{"formula": "InB2As3", "sg": "#156", "xc": "DFT (r2SCAN)", "atomic volume [Å^3/atom]": 19}
{"formula": "tetragonal ZrO2", "case": "-1.5% biaxial strain parallel to (100)", "xc": "PET-MAD-S 1.6 (machine-learned potential)", "atomic volume [Å^3/atom]": 11, "observed": "unstrained ZrO2 (P42/nmc): volume = 11.16 Å³/atom (diffraction)"}
{"formula": "zinc-blende HfC", "sg": "F-43m", "xc": "DFT (PBEsol)", "atomic volume [Å^3/atom]": 16}
{"formula": "Ba2CaReS6", "sg": "I4/m", "case": "-1% uniaxial strain along [001]", "xc": "DFT (PBEsol)", "atomic volume [Å^3/atom]": 24}
{"formula": "CsInCl4", "sg": "#137", "xc": "PET-OMat-S+D3(BJ) (machine-learned potential)", "atomic volume [Å^3/atom]": 38}
{"formula": "BaSrZr2O6", "sg": "P4/mmm", "xc": "DFT (PBE)", "atomic volume [Å^3/atom]": 15}
{"formula": "stannite Cu2CdGeSe4", "case": "-0.75% biaxial strain parallel to (110)", "xc": "DFT (PBEsol)", "atomic volume [Å^3/atom]": 23}
{"formula": "B2 RuAl", "sg": "Pm-3m", "case": "at 3 GPa", "xc": "DFT (PBE)", "atomic volume [Å^3/atom]": 13, "observed": "RuAl (Pm-3m) at ambient pressure: volume = 13.39 Å³/atom (diffraction)"}